{"compound": "CaTi2ZrO6", "space_group": "Fm-3m, no. 225", "method": "SevenNet-l3i5 (machine-learned potential)", "ΔHf [eV/atom]": -2.69}
{"compound": "1T-tin(IV) selenide", "lab value": "volume 25.64 Å³/atom (diffraction)", "method": "PBE+D3(BJ)", "volume per atom [Å3/atom]": 25.6}